Simulation summary

Formula	Space group	System	Method	Remark	Result	experiment
LiHfNO	#59	-	PBEsol	doubtful	direction-averaged hole mass mh (harmonic mean) 0.423 m_0	-
Hf3NbC2Si2	P3m1	-	PBEsol	-	formation energy from the elements -0.8 eV atom⁻¹	-
SnO	P213	-	HSE06+BSE	-	589 nm refractive index with excitonic contributions included 3.261	SnO (P4/nmm): refractive index 2.78 (at 589 nm)
InGaTe	#156	uniaxially strained by +2% along [0001]	r2SCAN	-	strain averaged over the two transverse directions -0.872 %	-
Mn2FeGa	#123	-	AM05	-	formation energy from the elements -0.1 eV atom⁻¹	-
magnesium aluminum oxide spinel	#227	biaxial ε∥ = -1%, (110) plane	r2SCAN	-	mean atomic volume 9 Å³/atom	unstrained MgAl2O4 (Fd-3m): volume 9.87 Å³/atom (diffraction)
TiCuAg	#194	-	PBEsol	-	calculated energy band gap 0.0 eV	-
YAgZnAl2	I4mm	on the lattice of YCuZnAl2	HSE06	-	electronic density of states near the Fermi level (within about 0.2 eV) 0.313 states/eV per atom	-
SrPbNb2O8	#12	-	HSE06	-	mean atomic volume 17 Å³/atom	-
Ti2PtIn	#123	-	PBEsol	-	mean atomic volume 17 Å³/atom	-
In3Al2P4Sb	#160	biaxial ε∥ = +3%, (0001) plane	PET-OMAD-S (machine-learned potential)	without LO-TO splitting	highest-frequency Γ mode without LO–TO splitting 424 1/cm	-
MgLa2Zn	#225	-	optB86b-vdW	-	electronic density of states near the Fermi level (within about 0.2 eV) 0.991 states/eV per atom; Fermi-surface average of vF 3.610 10⁵ m/s	-